| compound | symmetry | system | method | remark | highest phonon wavenumber at q = 0 (without LO–TO splitting) [cm-1] | measured |
|---|---|---|---|---|---|---|
| Mg3Cd | Pm-3m | +1.6% uniaxial strain along [001] | CHGNet 0.3.0 (machine-learned potential) | without LO-TO splitting | 186 | - |
| α-Sn | Fd-3m | - | r2SCAN | without LO-TO splitting | 189 | Sn (alpha-Sn, diamond structure, Fd-3m): highest zone-centre phonon = 197 cm⁻¹ (film, Raman spectroscopy) |